{"formula": "tetragonal ordered SrHf0.25Ti0.25Zr0.5O3", "sg": "P4/m, tetragonal", "xc": "MACE-MPA-0 (machine-learned potential)", "formation energy from the elements [eV/atom]": -3.4}
{"formula": "orthorhombic ordered NbAs0.5P0.5", "sg": "Imm2, orthorhombic", "case": "(1 0 0)-oriented surface, 8.4 Å film", "xc": "PBE", "remark": "doubtful: it includes the strain energy of another functional's geometry", "surface energy γ [J/m²]": 2.4}
{"formula": "rhombohedral Fe2AlLaO6", "sg": "R32, rhombohedral", "xc": "PBEsol", "calculated band gap [eV]": 0.0}
{"formula": "tetragonal ZnPtTi2", "sg": "P4mm, tetragonal", "case": "(1 1 0)-oriented surface, 6.8 Å film", "xc": "PBE", "work function Φ [eV]": 4.4}
{"formula": "monoclinic ordered In0.5Ga0.25Al0.25N", "sg": "P21, monoclinic", "case": "iron atom occupying a gallium lattice site, 1 in 4", "xc": "PBE", "remark": "doubtful: it includes the strain energy of another functional's geometry", "ΔE_sub [eV]": 1.6}
{"formula": "rhombohedral Hf8B3NO4", "sg": "R-3m, rhombohedral", "xc": "MACE-MPA-0 (machine-learned potential)", "single-crystal elastic constant C44 [GPa]": 79.69, "max. Γ phonon freq. (computed cell) [1/cm]": 618.7, "alloy formation enthalpy from the R-3m parent compounds Hf2BO and Hf2NO [meV per atom]": -27.23, "ν_VRH": 0.279, "longitudinal sound speed in the polycrystalline material [km/s]": 4.671, "speed of sound (shear waves, polycrystal) [km/s]": 2.587}
{"formula": "trigonal Pb3S2Se", "sg": "P-3m1, trigonal", "case": "(11-20)-oriented surface, 8.4 Å film", "xc": "PBEsol", "CBM depth below vacuum [eV]": 3.5}
{"formula": "monoclinic PtPdRb4C4", "sg": "C2/m, monoclinic", "xc": "PET-OMat-S (machine-learned potential)", "volume [Å³ per atom]": 27}
{"formula": "monoclinic ordered Hf0.25Zr0.5Ti0.25Se2", "sg": "P2/m, monoclinic", "case": "two-dimensional crystal, 2 layers", "xc": "r²SCAN+D3(BJ)", "mean NN distance [Å]": 2.627, "vertical height h between the lowest and highest atoms [Å]": 9.345, "mean interlayer spacing ⟨d⟩ [Å]": 6.163}
{"formula": "hexagonal GaSe (gallium(II) selenide)", "sg": "P63/mmc, hexagonal", "xc": "PW91", "volume [Å³ per atom]": 21, "observed": "GaSe (P-6m2): volume = 24.14 Å³/atom (diffraction)"}
{"formula": "HgZn3S4", "sg": "Cm", "case": "(010) surface, 7.7 Å film", "xc": "PBEsol", "mean NN distance [Å]": 2.296, "geometric slab thickness excluding atomic radii [Å]": 6.473, "shortest interatomic contact [Å]": 2.238}
{"formula": "LiNbO3-type lithium tantalate", "case": "nitrogen atom occupying an oxygen lattice site, 4.17% N", "xc": "HSE06@PBE", "calculated largest gap near EF [eV]": 2.259, "calculated E_LUMO − E_HOMO [eV]": 1.954, "total magnetic moment per cell [μ_B]": 1, "maximum site-projected spin moment [μ_B]": 0.261, "observed": "undoped LiTaO3 (R3c): band gap = 4.7 eV"}
{"formula": "monoclinic Co4Pt2PdNiO8", "sg": "C2/m, monoclinic", "xc": "PBEsol", "electronic density of states near the Fermi level (within about 0.4 eV) [states/eV per atom]": 0.382, "spin polarization near the Fermi level [%]": -1.89}
{"formula": "hexagonal MoTaS4", "sg": "P-6m2, hexagonal", "case": "arsenic atom occupying a sulfur lattice site (next to 3 Mo), 1 in 16", "xc": "LDA", "remark": "doubtful", "electronic density of states near the Fermi level (within about 0.4 eV) [states/eV per atom]": 0.460}
{"formula": "B4 zinc(II) oxide", "case": "(10-10)-oriented surface, 11.2 Å film", "xc": "HSE06@PBE", "E_vac − E_VBM [eV]": 7.3, "observed": "ionisation energy = 7.82 eV ((10-10) face)"}
{"formula": "rhombohedral Bi3Se4", "sg": "R-3m, rhombohedral", "case": "two-dimensional crystal, 1 layer", "xc": "r2SCAN", "work function Φ [eV]": 4.6}